Calculated properties

PET-MAD-S 1.6 (machine-learned potential) gives wurtzite ZnO a mean lattice thermal conductivity at 300 K of 55.36 W/(m K), a lattice thermal conductivity across the c axis at 300 K of 50.80 W/(m K), a lattice thermal conductivity along the c axis at 300 K of 64.47 W/(m K) and a mean lattice thermal conductivity at 300 K with a single isotope of each element of 62.18 W/(m K). In the lab, it shows a thermal conductivity of 60 W/(m K) (wurtzite, 300 K), a thermal conductivity of 60 W/(m K) (wurtzite, in the basal plane) and a thermal conductivity of 54 W/(m K) (single crystal, along c, 300 K).
PET-OMAD-S (machine-learned potential) predicts that InAl2As3 (I-4m2) has a mean lattice thermal conductivity at 300 K of 16.56 W/(m K), a lattice thermal conductivity across the c axis at 300 K of 18.86 W/(m K) and a mean lattice thermal conductivity at 300 K with a single isotope of each element of 16.58 W/(m K).
PET-MAD-S 1.6 (machine-learned potential) predicts that cubic VFeSb (under 6 GPa pressure) has a mean lattice thermal conductivity at 300 K of 23.24 W/(m K) and a mean lattice thermal conductivity at 300 K with a single isotope of each element of 23.48 W/(m K). Measurements on VFeSb (half-Heusler, F-43m) at ambient pressure find a thermal conductivity of 13 W/(m K) (298 K).
PET-OMAD-S (machine-learned potential) gives antifluorite Na2O (under 15 GPa pressure) a mean lattice thermal conductivity at 300 K of 27.07 W/(m K) and a mean lattice thermal conductivity at 300 K with a single isotope of each element of 27.07 W/(m K).
PET-OMAD-S (machine-learned potential) predicts that marcasite-type OsP2 has a mean lattice thermal conductivity at 300 K of 35.57 W/(m K) and a mean lattice thermal conductivity at 300 K with a single isotope of each element of 36.19 W/(m K).
PET-OMAD-S (machine-learned potential) predicts that zinc-blende AlP (F-43m) ((001)-plane biaxial strain: -1.5%) has a mean lattice thermal conductivity at 300 K of 86.70 W/(m K), a lattice thermal conductivity across the c axis at 300 K of 83.90 W/(m K), a lattice thermal conductivity along the c axis at 300 K of 92.31 W/(m K) and a mean lattice thermal conductivity at 300 K with a single isotope of each element of 86.70 W/(m K). As measured, unstrained AlP (F-43m) has a thermal conductivity of 0.9 W/(cm K) (300 K). As measured, unstrained AlP (cubic, F-43m) has a thermal conductivity of 92 W/(m K).
PET-OMAD-S (machine-learned potential) gives MgZnTe2 (P-4m2) (-0.5% biaxial strain in the (001) plane) a mean lattice thermal conductivity at 300 K of 10.62 W/(m K), a lattice thermal conductivity across the c axis at 300 K of 11.41 W/(m K), a lattice thermal conductivity along the c axis at 300 K of 9.015 W/(m K) and a mean lattice thermal conductivity at 300 K with a single isotope of each element of 10.98 W/(m K).
PET-OMat-S (machine-learned potential) gives rhombohedral Al4C3 (R-3m) (uniaxially strained by +1.5% along [0001]) a mean lattice thermal conductivity at 300 K of 21.93 W/(m K), a lattice thermal conductivity across the c axis at 300 K of 23.11 W/(m K), a lattice thermal conductivity along the c axis at 300 K of 19.57 W/(m K) and a mean lattice thermal conductivity at 300 K with a single isotope of each element of 21.99 W/(m K).
PET-OMAD-S+D3(BJ) (machine-learned potential) predicts that wurtzite ZnTe (P63mc) (+1.6% uniaxial strain along [0001]) has a mean lattice thermal conductivity at 300 K of 17.90 W/(m K), a lattice thermal conductivity across the c axis at 300 K of 17.29 W/(m K), a lattice thermal conductivity along the c axis at 300 K of 19.14 W/(m K) and a mean lattice thermal conductivity at 300 K with a single isotope of each element of 18.69 W/(m K). Experiment gives unstrained ZnTe (F-43m) a thermal conductivity of 18 W/(m K) (300 K) and a thermal conductivity of 0.18 W/(cm K) (300 K, lattice part). Experiment gives unstrained ZnTe (cubic, F-43m) a thermal conductivity of 0.18 W/(cm K), or 18 W/(m K) (300 K).
PET-MAD-S 1.6 (machine-learned potential) predicts that NaMgAs (sodium magnesium arsenide) (P4/nmm) has a mean lattice thermal conductivity at 300 K of 2.282 W/(m K), a lattice thermal conductivity across the c axis at 300 K of 2.759 W/(m K), a lattice thermal conductivity along the c axis at 300 K of 1.328 W/(m K) and a mean lattice thermal conductivity at 300 K with a single isotope of each element of 2.333 W/(m K).
PET-MAD-S 1.6 (machine-learned potential) predicts that AlB3N4 (P-43m) has a mean lattice thermal conductivity at 300 K of 150.1 W/(m K) and a mean lattice thermal conductivity at 300 K with a single isotope of each element of 158.5 W/(m K).
PET-OMat-S (machine-learned potential) predicts that wurtzite CdTe has a mean lattice thermal conductivity at 300 K of 4.549 W/(m K), a lattice thermal conductivity across the c axis at 300 K of 4.358 W/(m K), a lattice thermal conductivity along the c axis at 300 K of 4.932 W/(m K) and a mean lattice thermal conductivity at 300 K with a single isotope of each element of 4.617 W/(m K). Experimentally, CdTe (F-43m) has a thermal conductivity of 6.28 W/(m K) and a thermal conductivity of 0.06 W/(cm K) (300 K). Experimentally, CdTe (cubic, F-43m) has a thermal conductivity of 6.3 W/(m K) (300 K).